Simulation summary

The (111) surface of Rh [Fm-3m] (10.9 Å film) was studied in PET-OMAD-S (machine-learned potential), where its surface energy equals 2.17 J/m2. CsRbO6Cl2 [R3m] was studied in mBJ (remark: doubtful), where its hole mass (harmonic mean over directions) equals 6.748 m_e. A (100)-oriented film of TiNbO4 (approximately 10 Å in thickness, {110}-oriented in the parent tetragonal frame, sulfur in place of the outermost oxygen) was studied in DFT-PBEsol, where its work function equals 5.29 eV. Within r²SCAN+rVV10, HfZrS4 [P2/m] is found to have a volume of 22.5 Å³/atom. B2NAs [Cm] was studied in DFT-PBE, where its lattice constant a equals 6.183 Å, its lattice constant b equals 2.796 Å, its lattice constant c equals 5.154 Å, its density equals 4.206 g/cm³, its mean distance to the nearest neighbour equals 1.649 Å and its β of the conventional cell equals 101.6 °. The neutral hafnium vacancy in HfZrS2Te2 [P3m1] (24-atom simulation cell, with respect to the elemental phases) was studied in DFT (LDA) (remark: doubtful: it includes the strain energy of another functional's geometry), where its defect formation energy equals 4.76 eV. A neutral sulfur self-interstitial in InS [C2/m] ((001) biaxial strain ε = +1%, 36-atom cell, In-rich limit) was studied in PBE+D3(BJ), where its defect formation energy equals 2.03 eV. Within DFT-PBEsol, the (100) surface of PdNi3 [Pmmn] (8.3 Å film) is found to have a net moment of 0.59 μB/atom. Within DFT-PBE, Al substituting for In in LaNbInC [P63mc] (12.5% Al) is found to have a lattice constant a of 3.337 Å, a lattice constant c of 16.55 Å, a mean distance from the doped site to its 15 nearest neighbours of 3.435 Å and a change in volume per atom of -0.811 %. Within DFT-r2SCAN, NiAs-type TiS is found to have a density of states within about 0.2 eV of the Fermi level of 0.630 states/eV per atom. Within HSE06@PBE, the (010) surface of orthorhombic BaCl2 [Pnma] (4.7 Å film) is found to have a calculated smallest direct gap of 7.143 eV. A (010) slab of LaLuO3 [P2_1/m] (7.5 Å thick film) was studied in DFT-r2SCAN (remark: doubtful: the cells may differ in a second way, such as a distortion that only some of them made, so their differences needn't come from the stated change), where its surface energy equals 1.18 J/m2. The neutral scandium vacancy in Sc2Ge2Te5 [P-3m1] (supercell of 36 atoms) was studied in DFT-HSE06 (remark: doubtful: a missing or small moment may come from starting with too little spin, or none), where its calculated widest gap near the Fermi level equals 0.829 eV, its calculated gap between filled and empty levels equals 0.000 eV, its net spin moment of the cell equals 0.000 μB and its largest spin moment on one atom equals 0.000 μB. Within MEAM (force field), FeCoNi [I4mm] is found to have a bulk modulus of 193 GPa. In experiments on FeCoNi (alloy, Fm-3m), the bulk modulus is 177 GPa (from single-crystal sound velocities). Fe3CoNi2 [Pmmm] was studied in PET-OMat-S (machine-learned potential) (remark: without LO-TO splitting), where its top optical phonon equals 286 cm-1. A (001) slab of rutile MgF2 [P4_2/mnm] (7.7 Å thick film) was studied in DFT-PBE, where its electron affinity equals 1.90 eV.